At the the RPA on formation and cohesion (on r²SCAN's orbitals) level, Cu₃NbO₄ (space group I-42m, No. 121) shows a compound formation energy from RPA total energies of -1.32 eV/atom and a RPA cohesive energy of 4.64 eV/atom.

At the a second structure type level, InSn2Sb (space group I-42d) (type: NaFeO2) shows an Eg (DFT, α-NaFeO₂ structure type) of 0.00 eV.

At the the RPA on the bulk modulus (on r²SCAN's orbitals) level, NZr₂ (space group P4₂/mnm, No. 136) shows a RPA bulk modulus of 189 GPa.

According to r2SCAN, CaCd2P2 (space group P-3m1) has a B0 of 62 GPa.

At the r2SCAN level, Ca₃NbO₆ (space group R-3, No. 148) (remark: the magnetic order is undecided) shows a magnetic moment per atom of 0.10 μB/atom.

At the r2SCAN level, MnPdSb₆ (space group C2/m, No. 12) shows a largest local moment of 3.55 μB, a magnetisation μ0M of 0.00 T, an unsigned degree of spin polarisation at EF of 0.00 % and an energy of the lowest non-ferromagnetic order relative to the ferromagnetic state of -101 meV per magnetic atom.

At the r²SCAN, quasi-harmonic to first order level, cubic AuBiCa shows a r2SCAN-calculated average linear thermal expansivity at room temperature of 16.6 ppm/°C, a mean linear CTE (300–1000 K, r2SCAN) of 17.0 ppm/°C, a r2SCAN Grüneisen parameter γ at room temperature of 1.92 and a constant-volume thermal pressure coefficient at room temperature from the r2SCAN functional of 2.82 MPa/K.

According to r²SCAN+rVV10, MgSnP2 (space group I-42d) has a calculated energy gap of 1.78 eV.

At the r2SCAN level, Heusler Co₂FeGe shows an E_form of -0.20 eV/atom. Experiment gives it a formation enthalpy of -46 kJ/mol, or -0.12 eV per atom (give or take 0.022, at 298 K, by direct synthesis calorimetry).

At the r2SCAN level, Th2Cu2Pb (space group P4/mbm) shows a B0 of 87 GPa.

At the the RPA on a second structure type (on r²SCAN's orbitals) level, chalcopyrite CdP₂Sn shows a RPA total energy of the α-NaFeO₂-type polymorph relative to this structure of 205 meV per atom and an absolute RPA energy difference from the α-NaFeO₂-type structure of 205 meV per atom.

At the r2SCAN level, TiWN2 (space group P4/mmm) shows a volume of 9.8 Å3/atom.